Task: estimate the hybrid DFT (HSE06) result for CuLaO8W2 in P-1, no. 2.
Answer: calculated band gap 2.63 eV

Q: What does hybrid DFT (HSE06) give for F6MgTl2Zn in P4/mmm, no. 123?
A: The calculated band gap is 4.91 eV.

Q: What does r²SCAN+rVV10 give for CsSbTeO6 in Imma?
A: The calculated band gap is 1.72 eV.

Task: estimate the hybrid DFT (HSE06) result for Ag2CsPS4 in I222, no. 23.
Answer: calculated band gap 2.45 eV

Q: What does r²SCAN+rVV10 give for Mn(OH)3·H2O in Pc, no. 7?
A: The calculated band gap is 1.25 eV.

Q: What does DFT (r2SCAN) give for La2Fe2Ge2N in C2/m?
A: The calculated band gap is 0.00 eV.

Q: What does GW (G0W0 from r²SCAN) give for TeI2 in P21/c (start: r²SCAN)?
A: The calculated band gap is 1.36 eV.

Q: What does hybrid DFT (HSE06) give for I6PbSr2 in R-3m, no. 166?
A: The calculated band gap is 3.12 eV.

Task: estimate the DFT (r2SCAN) result for GdNiC2 in Amm2.
Answer: calculated band gap 0.00 eV

Task: estimate the DFT (r2SCAN) result for quadruple perovskite Cu3Fe4O12Sr in Im-3, no. 204.
Answer: calculated band gap 0.00 eV

Task: estimate the r²SCANh result for lithium molybdate in I-4, no. 82.
Answer: calculated band gap 5.65 eV

Q: What does HSEsol give for K3AgS2 in P42/mcm?
A: The calculated band gap is 3.05 eV.

Task: estimate the hybrid DFT (HSE06) result for GdFeO3-type O3TbV (remark: 4f levels left out).
Answer: calculated band gap 2.64 eV

Task: estimate the DFT-PBE result for BK3P2 in Immm, no. 71.
Answer: calculated band gap 1.51 eV

Task: estimate the r²SCAN+rVV10 result for Mg4MnN4F in I-4.
Answer: calculated band gap 1.17 eV

Q: What does hybrid DFT (HSE06) give for Be2H6KLi in C2, no. 5?
A: The calculated band gap is 5.49 eV.

Task: estimate the DFT (r2SCAN) result for Li8O6Zr in R-3, no. 148.
Answer: calculated band gap 5.56 eV

Q: What does DFT (r2SCAN) give for cesium cadmium bromide in I4/mcm, no. 140?
A: The calculated band gap is 1.44 eV.
Experimentally, CsCdBr3 (P63/mmc) has an optical gap of 4.1 eV (experimental value quoted from earlier work).

Task: estimate the DFT (r2SCAN) result for YOs3Si2 in P6/mmm.
Answer: calculated band gap 0.00 eV

Q: What does PBE0 give for lead hexafluorozirconate in Cmme, no. 67?
A: The calculated band gap is 7.23 eV.

Q: What does DD-r²SCANH with spin-orbit coupling give for CsAgAu2S2 in Cmcm?
A: The calculated band gap is 3.59 eV.

Q: What does hybrid DFT (HSE06) give for Ba2BeSe2F2 in Ibam?
A: The calculated band gap is 3.97 eV.

Q: What does r²SCAN+rVV10 give for Ba(OH)Cl·2H2O in P4/nmm?
A: The calculated band gap is 5.46 eV.

Task: estimate the DFT (r2SCAN) result for B6CaNp2 in Cmmm, no. 65.
Answer: calculated band gap 0.00 eV